Calculated properties

Within RPBE, rhombohedral NaHF2 (R-3m) is found to have a formation enthalpy of -2.30 eV per atom. Measurements on it find a formation enthalpy of -920.5 kJ/mol (298.15 K, evaluated thermochemical table).
Within vdW-DF-cx, orthorhombic cobalt platinum silicide CoPtSi2 (Pmc21) (+0.75% biaxial strain in the (001) plane) is found to have an average DOS within approximately ±0.2 eV of the Fermi level of 0.212 states/eV per atom.
B2 AuZn was studied in LDA, where its bulk modulus K equals 163 GPa. Experiment gives AuZn (Pm-3m) a bulk modulus of 122 GPa (neutron scattering in a pressure cell).
Within rev-vdW-DF2, trigonal HfSSe (P3m1) is found to have a cell volume per atom of 23.6 A^3/atom.
In7P4As3 (Cm) was studied in HSE06@PBE, where its calculated minimum vertical band gap equals 0.845 eV.
Within r2SCAN, orthorhombic HgBe3S2Se2 (Pmm2) (-1% biaxial strain in the (010) plane) is found to have a lattice parameter a of 3.615 angstrom, a lattice parameter b of 3.710 angstrom, a lattice constant c of 10.80 angstrom, a crystal density of 5.154 g/cm^3, a nearest-neighbor distance averaged over all atoms of 2.210 angstrom and a smallest first-neighbour distance of beryllium of 2.119 angstrom.
Within PBEsol, α-WO3 (P4/nmm) (-1% biaxial strain in the (100) plane) is found to have a cell volume per atom of 13.8 A^3/atom. Experiment gives unstrained WO3 (P4/nmm) a volume of 13.83 Å³/atom (diffraction).
tetragonal lithium niobium oxide LiNbO3 (P4/mbm) was studied in MACE-MPA-0 (machine-learned potential), where its total energy with respect to the R3c structure equals 111.6 meV/atom.